Crystal; Space group; System; Functional; Atomic volume [Å^3/atom]; measured
ScHfNi4Al2; P-6m2, no. 187; -; TM; 14.1; -
BaSrY2O5; P-1; +1.5% biaxial strain in the (001) plane; PET-OMat-S (machine-learned potential); 17.3; -
Pb5GeO8; P-1, no. 2; (001)-plane biaxial strain: -1%; r2SCAN+rVV10; 15.8; -
TiNb2Pt4Al; R-3m, no. 166; -; PET-OMat-S (machine-learned potential); 16.4; -
L12-ordered Au3Cu; -; -; GGA-PBEsol; 16.0; volume 15.76 Å³/atom (diffraction)
C14H18Au2Cl4N2; C2/m, no. 12; -; HSE06+D3; 11.5; volume 11.88 Å³/atom (298 K, diffraction)
Al6N5As; R3, no. 146; -; GGA-PBEsol; 12.0; -
Ni3AlZn2Ga; C2/m, no. 12; -; GGA-PBEsol; 12.9; -